First-principles data

Measurements on unstrained VMnFeGa (alloy, disordered L2_1-type Heusler, Fe/Mn mixed 50:50, Fm-3m) find a saturation moment per atom of 0.23 μB (5 K, isothermal magnetization). When VMnFeGa (space group F-43m) (+3.6% uniaxial strain along [111], other dimensions held) is calculated with rVV10, the magnetic moment is 0.24 μB per atom.
When Fe5CoRh2 (space group I4/mmm) (-0.75% biaxial strain in the (001) plane) is calculated with DFT (PBEsol), the magnetic moment is 2.22 μB per atom.
We ran rVV10 on Mo2ZrSnS8 (space group Amm2) and found that its magnetic moment is 0.04 μB per atom.
We ran DFT-LDA on HfVSn<sub>2</sub>S<sub>8</sub> (space group No. 156) (+0.5% equibiaxial strain in (0001)) (remark: doubtful: the smearing may have much effect on the result) and found that its magnetic moment is 0.09 μB per atom.
When Ni<sub>12</sub>AlAgCu<sub>2</sub> (space group No. 2) is calculated with r2SCAN meta-GGA, the magnetic moment is 0.42 μB per atom.
We ran PBEsol+U on BaCeMn<sub>2</sub>O<sub>6</sub> (space group No. 123) and found that its magnetic moment is 0.78 μB per atom.
When ZrCo4Cu (space group F-43m) (spins parallel) is calculated with PBEsol+SOC, the magnetic moment is 0.68 μB per atom.
When CoPd<sub>4</sub>Ni<sub>2</sub>Cu (space group No. 99) is calculated with MGGAC, the magnetic moment is 0.60 μB per atom.
When TiVO<sub>4</sub> (space group No. 31) is calculated with r2SCAN meta-GGA, the magnetic moment is 0.17 μB per atom.
We ran r2SCAN meta-GGA on Rb<sub>2</sub>FeBr<sub>5</sub> (space group No. 107) (remark: not the ground state) and found that its magnetic moment is 0.62 μB per atom.
When Co<sub>2</sub>Cu<sub>5</sub>Al (space group No. 166) (-0.75% uniaxial deformation along [0001]) is calculated with r2SCAN meta-GGA, the magnetic moment is 0.45 μB per atom.